Simulation summary

1. Hf6O2N (No. 162): r2SCAN formation energy -1.71 eV/atom
2. NiGa5 (I4/mcm): PBEsol density 7.23 g/cm³, energy above competing phases -4 meV/atom, states at Fermi level 0.22 per eV per atom
3. Cs2AgTaTe4 (No. 70): r²SCAN+rVV10 lattice thermal conductivity in its best direction at 300 K by the Boltzmann equation in r2SCAN 0.68 W/(m K)
4. AgCdGaTe3 (No. 9): DD-RSH-CAM with spin-orbit coupling theoretical excess of the least direct gap over the band gap by DD-RSH-CAM 0.00 eV
5. Ca3La3Pt4 (No. 38): the bands' velocities (r²SCAN, with PBEsol's spin-orbit correction) plasma energy in r2SCAN, with any correction for spin-orbit coupling 2.10 eV
6. BaAg2O2 (I41/amd): HSE06 highest vibration at Γ, without the longitudinal shift, in HSE06 517 cm⁻¹
7. β-YDS (No. 12), temperature: 300: HSE06 lattice thermal conductivity in its best direction at 300 K by the Boltzmann equation in HSE06 11.45 W/(m K), mean lattice thermal conductivity with one isotope of each element at 300 K by the Boltzmann equation in HSE06 9.45 W/(m K), share of the heat-carrying phonons' scattering that is by four-phonon collisions at 300 K by the Boltzmann equation in HSE06 13.0 %, free path beyond which half of the heat is carried at 300 K by the Boltzmann equation in HSE06 47.3 nm, lattice thermal conductivity along a at 300 K by the Boltzmann equation in HSE06 11.41 W/(m K), lattice thermal conductivity along b at 300 K by the Boltzmann equation in HSE06 7.31 W/(m K); vs expt.: thermal conductivity 6.3 W/(m K) (polycrystal, 295 K, steady-state thermoreflectance)
8. MgScAlO4 (R3m): DD-r²SCANH theoretical band gap 7.72 eV
9. MgNi4O8(02-21) (No. 166): r²SCAN+U surface energy 1.44 J/m2
10. ordered HgSe0.75S0.25(1 0 0) (No. 115): r2SCAN surface energy 0.21 J/m2
11. Ba2SrWO6(0 1 0) (No. 12): r2SCAN surface energy 0.92 J/m2
12. Cu2Ga2Te3S (No. 5): r2SCAN electronic permittivity by r2SCAN 10.79
13. MgHfN2 (Pnma): r2SCAN volume 10.9 Å³/atom
14. orthorhombic bismuth tantalate: HSE06+D3 net magnetic moment 0.00 μB/atom
15. PbTi3O7 (No. 11), temperature: 300: HSE06 lattice thermal conductivity along c at 300 K by the Boltzmann equation in HSE06 1.67 W/(m K)
16. Tb5AsSe5(1 0 1) (No. 12): r²SCAN+rVV10 work function 3.19 eV